Calculated properties

* W$_2$MoS$_6$, ultrathin sheet: DFT (LDA) VBM depth below vacuum 6.02 eV
* alpha-germanium selenide, ultrathin sheet, 2-layer: DFT (LDA) VBM depth below vacuum 4.44 eV [experimental value: GeSe (orthorhombic layered, Pnma): ionisation energy = 5.48 eV (XPS)]
* KH (potassium hydride) (#225), (001) surface, 22.4 Å thick layer: DFT-PBEsol VBM depth below vacuum 3.84 eV
* lautite (CuAsS) (Pnma), (100) surface, 11.3 Å film: DFT-PBE VBM depth below vacuum 4.32 eV
* SrCaSi (#62), (001) surface, 9.1 Å thick layer: DFT-PBE VBM depth below vacuum 2.49 eV
* wurtzite AlN (P63mc), (10-10) surface, 16.2 Å film: revTPSS VBM depth below vacuum 5.62 eV [experimental value: AlN (P63mc): ionisation energy = 9.5 eV (air-exposed epitaxial film, unchanged after sputter and anneal, synchrotron ARUPS)]
* ordered Sc$_2$S$_{0.5}$Se$_{1.5}$Te, ultrathin sheet: DFT-HSE06 VBM depth below vacuum 5.91 eV
* ordered Ga$_{0.5}$Al$_{0.5}$P (#156), (11$\bar{2}$0) surface, 7.8 Å thick layer: DFT-PBEsol VBM depth below vacuum 5.66 eV